B2 KCl (Pm-3m)
functional: PBEsol
volume: 25.8 Å³/atom
lab value: KCl (Fm-3m): volume = 31.15 Å³/atom (diffraction)

Al2Ga4AsN3P2 (C2, monoclinic)
functional: PET-OMAD-S (machine-learned potential)
volume: 15.3 Å³/atom

NbTaNa2O6 (R3, rhombohedral)
functional: r2SCAN
volume: 11.9 Å³/atom

B20 CoSi (P213)
functional: vdW-DF-cx
volume: 10.7 Å³/atom

NbZrHfN3 (C2, monoclinic)
functional: PBEsol
volume: 11.2 Å³/atom

wolframite-type TaScO4
functional: r2SCAN
volume: 11.7 Å³/atom

AuPt (P-6m2, hexagonal)
functional: EAM (force field)
volume: 16.1 Å³/atom

Mg2SnSiN4 (I-4)
functional: MACE-MPA-0 (machine-learned potential)
volume: 12.6 Å³/atom

SnZn2GeO6 (C2/m, monoclinic)
functional: PBEsol
volume: 11.5 Å³/atom

NaLaTi2O6 (Cmmm)
functional: PBE
volume: 11.9 Å³/atom

Sn2CuAu (Pnnm, orthorhombic)
functional: PBE
volume: 21.6 Å³/atom

InGaSe2 (P2/m)
functional: PBE
volume: 24.0 Å³/atom